DFT results

compound & space group & system & experimental value & functional & remark & heat of formation [eV atom⁻¹] \\
\hline
trigonal Al$_2$Au$_6$Ni$_3$Ir & P3m1, #156 & - & - & BEEF-vdW & - & -0.02 \\
hexagonal ZnIn2S4 & P-3m1 & - & - & r2SCAN+D3(BJ) & - & -0.81 \\
LaV2B2 & I4/mmm & - & - & r2SCAN & - & -0.22 \\
monoclinic Be$_2$Si$_2$P$_3$Bi & C2, #5 & - & - & LDA & - & -0.15 \\
tetragonal PSO & I4/mmm, #139 & - & - & HSE06 & doubtful: it includes the strain energy of another functional's geometry & 0.00 \\
tetragonal Ag$_2$NiFe & P4mm, #99 & - & - & optPBE-vdW & - & 0.16 \\
trigonal magnesium antimonate & P$\bar{3}$1m, #162 & - & MgSb2O6 (P42/mnm): formation enthalpy = -1733 kJ/mol (at 298 K, from the Gibbs energy and entropy) & HSE06 & - & -1.77 \\
tetragonal PtTa$_7$ & I4/mmm, #139 & - & - & SOGGA11 & doubtful: it includes the strain energy of another functional's geometry & -0.21 \\
tetragonal Ru$_3$MnW$_2$ & P4/mmm, #123 & - & - & PET-OMat-S (machine-learned potential) & not the ground state & 0.07 \\
chalcopyrite LiInSe2 & I-42d & - & - & PBEsol & - & -0.84 \\
tetragonal Fe$_4$RuTi$_5$ & P4/mmm, #123 & - & - & SevenNet-l3i5 (machine-learned potential) & - & -0.53 \\
triclinic Hg$_4$Cd$_2$Se$_3$S$_3$ & P1, #1 & - & - & PBEsol & - & -0.34 \\
CaBF5 & Pmn21 & - & - & r2SCAN & - & -3.54 \\
trigonal Sc$_2$YO$_3$ & P$\bar{3}$m1, #164 & - & - & RPA@r2SCAN & - & -3.04 \\
tetragonal FeScGe & I4/mmm, #139 & spins ferromagnetic & - & AM05 & doubtful: it includes the strain energy of another functional's geometry & -0.63 \\
cubic NiIr & Pm$\bar{3}$m, #221 & - & - & revTPSS & doubtful: it includes the strain energy of another functional's geometry & 0.14 \\